According to DD-r2SCANH, C8H4N2S2 (space group P21/c, #14) (under 6 GPa) has a calculated band gap of 3.96 eV. In experiments on unstrained Cs2AgBiCl6 (cubic double perovskite, Fm-3m), the band gap is 2.77 eV (powder, optical absorption). At the HSE level, cesium silver bismuth chloride double perovskite (-0.75% (001) biaxial strain) shows a calculated band gap of 2.88 eV. According to GGA-PBEsol, Al3CuIr3 (space group R3m, #160) has a volume of 14.0 Å³ per atom. At the r²SCAN level, SnZn2GeN4 (space group Pmn21, #31) (+2.25% (010) biaxial strain) shows a volume of 12.7 Å³ per atom. According to mBJ, FeBiNa2O4 (space group P2/m, #10) has a largest spin moment on one atom of 4.091 μB. In experiments on Kr (solid, Fm-3m) at ambient pressure, the band gap is 11.7 eV (20 K, optical absorption). According to GLLB-SC, krypton (space group Fm-3m, #225) (under 4 GPa) has a calculated band gap of 11.91 eV. According to optB88-vdW, Pt4FeNi3 (space group P4/mmm, #123) has a net moment of 0.73 μB per atom. At the r²SCAN level, PbSrCu2Lu2S6 (space group Amm2, #38) shows a calculated smallest direct gap of 1.903 eV. According to r2SCANh, wolframite-type gallium tantalate (+3% (001) biaxial strain, out-of-plane dimension fixed) has a calculated smallest direct gap of 4.984 eV. According to OFR2, Nb3HfSi2Sn2 (space group P-6m2, #187) has a density of states within about 0.4 eV of the Fermi level of 0.492 states/eV per atom. At the r²SCAN level, ZrZnCu2Se4 (space group I-42m, #121) (remark: doubtful) shows a hole mass (harmonic mean over directions) of 1.896 m_e. According to MACE-MPA-0+D3(BJ) (machine-learned potential), Ca3SrSiGe (space group Cm, #8) has a volume of 27.7 Å³ per atom.